compound & space group & case & lab value & functional & remark & result \\
\hline
intermetallic Au$_2$Pb & Fd-3m & biaxial ε$_∥$ = +0.8%, (001) plane & - & r²SCAN & doubtful: the k-mesh, or the interpolation on it, may be too coarse; without LO-TO splitting & highest optical phonon frequency at Γ 171 1/cm \\
Hf$_2$N$_2$S & P6$_3$/mmc & (0001) biaxial strain, ε$_∥$ = -4.5%, ε$_⊥$ = 0 & - & RPBE & - & theoretical energy gap 1.07 eV \\
Li4AsH & I41/a & -2.25% uniaxial strain along [001], other dimensions held & - & PBEsol & - & directionally averaged hole effective mass (harmonic mean) 1.009 m_e; strain energy E$_s$ 1.708 meV/atom; σ$_{uniaxial}$ (tensile > 0) -1.672 GPa \\
hafnium tungsten tantalum carbide (HfWTaC$_3$) & P-3m1 & at a pressure of 15 GPa & - & PBE & - & DOS near E$_F$ (about ±0.4 eV) 0.314 states/eV per atom \\
indium manganese oxide (InMnO$_3$) & Pnma & - & - & PBEsol & - & net magnetic moment μ 0.80 μB per atom \\
Ga3AlP4 & Amm2 & +0.75% biaxial strain in the (001) plane & - & PBEsol & - & mean atomic volume 20.3 A^3/atom \\
NiPt & P-6m2 & +3.6% uniaxial strain along [0001], other dimensions held & - & LDA & doubtful & strain energy E$_s$ 18.98 meV/atom \\
shandite Sn$_2$Co$_3$S$_2$ & - & biaxial ε$_∥$ = -1%, (0001) plane & - & PBE & - & strain perpendicular to the (0001) plane 0.605 % \\
yttrium indium gallium oxide (Y$_2$InGaO$_6$) & P-6m2 & at a pressure of 16 GPa & - & HSE06@PBE & - & theoretical energy gap 4.38 eV \\
intermetallic Pt$_6$ZnSn & P4/mmm & - & - & PET-OMat-S (machine-learned potential) & - & elastic constant C$_{44}$ 72.42 GPa \\
intermetallic SrAl$_4$ & I4/mmm & uniaxially strained by +1.5% along [001] & - & revPBE+D3(BJ) & - & strain energy E$_s$ 1.787 meV/atom; σ$_{uniaxial}$ (tensile > 0) 1.719 GPa \\
Ti$_3$N$_2$O$_3$ & Cm & - & - & HSEsol & - & theoretical energy gap 2.73 eV \\
scandium indium nitride (Sc$_5$InN$_6$) & P2/m & - & - & PBEsol & - & directionally averaged hole effective mass (harmonic mean) 0.415 m_e \\
NbMoSe4 & - & sheet, +0.8% biaxial strain in its plane & - & r²SCAN & - & work function φ 5.65 eV \\
gallium aluminum selenide (GaAlSe$_3$) & R-3 & - & - & PBE & - & density ρ 5.098 g/cm3; mean nearest-neighbour (NN) spacing 2.545 angstrom; a-axis lattice constant 6.525 angstrom; cell parameter along the c axis 17.68 angstrom; average Se-site bond length (4 nearest neighbors) 2.618 angstrom \\
ordered Ge$_{0.25}$Si$_{0.75}$ & Cm & uniaxially strained by +1% along [001] & - & RPBE & - & theoretical smallest direct gap 0.487 eV \\
WMo3Se4Te4 & P3m1 & - & - & PBE+D3(BJ) & - & formation energy from the elements -0.42 eV/atom \\
ordered Ta$_{0.5}$Nb$_{0.5}$Mo & Cmm2 & - & - & PBEsol & - & a-axis lattice constant 3.188 angstrom; length of lattice vector b 4.572 angstrom; cell parameter along the c axis 8.980 angstrom; density ρ 11.81 g/cm3; mean nearest-neighbour (NN) spacing 2.703 angstrom \\
CaMg2As2 & P-3m1 & - & - & GW (G₀W₀@PBE) & - & theoretical smallest direct gap 2.327 eV \\
BaCaHf2O6 & P4/mmm & - & - & mBJ & doubtful & directionally averaged hole effective mass (harmonic mean) 1.501 m_e \\
Ge2GaSb3Se8 & C222 & - & - & PBE & doubtful: it includes the strain energy of another functional's geometry & formation energy from the elements -0.12 eV/atom \\
chromium(II,III) fluoride (Cr$_2$F$_5$) & C2/c & - & volume 12.87 Å³/atom (diffraction) & LDA & - & mean atomic volume 11.7 A^3/atom \\
Zn2Al2O5 & P63/mmc & at 4 GPa & - & PBEsol+D3(BJ) & - & theoretical energy gap 2.36 eV \\
ordered Sn$_{0.5}$Ge$_{0.5}$S & Pmc2$_1$ & lattice parameters set to SnGeSe$_2$ values & - & LDA & doubtful & m$_e$* 0.34 m_e \\
rock-salt indium(III) nitride & Fm-3m & lattice parameters set to ZrN values & unstrained InN (P63mc): band gap 0.7 eV (approximate) & PBE & - & theoretical energy gap 0.20 eV \\
potassium lithium tantalum oxide (KLiTa$_2$O$_6$) & R32 & - & - & PBE & - & theoretical smallest direct gap 2.621 eV \\
intermetallic WRu & Fd-3m & - & - & r²SCAN & - & formation energy from the elements 0.17 eV/atom \\
GaScSi$_2$O$_7$ & C2 & - & - & PBE0 & - & theoretical energy gap 6.86 eV \\
tetragonal strontium stannate & I4/mcm & - & SrSnO3 (Pnma): volume 13.07 Å³/atom (diffraction) & PBE & - & mean atomic volume 13.7 A^3/atom \\
TiPtS4 & C2/m & on the lattice of ZrPtS4 & - & r²SCAN+rVV10 & - & mean nearest-neighbour (NN) spacing 2.422 angstrom; average Ti-site bond length (6 nearest neighbors) 2.460 angstrom \\
barium niobium tin oxide (Ba$_2$NbSnO$_6$) & P4/mmm & biaxial ε$_∥$ = -0.8%, (110) plane & - & PBE & - & mean atomic volume 14.7 A^3/atom \\
ZnGeAl & P4mm & - & - & PET-MAD-S 1.6 (machine-learned potential) & - & lowest ω$_{opt}$(Γ) (< 0 if imaginary) 32.26 1/cm \\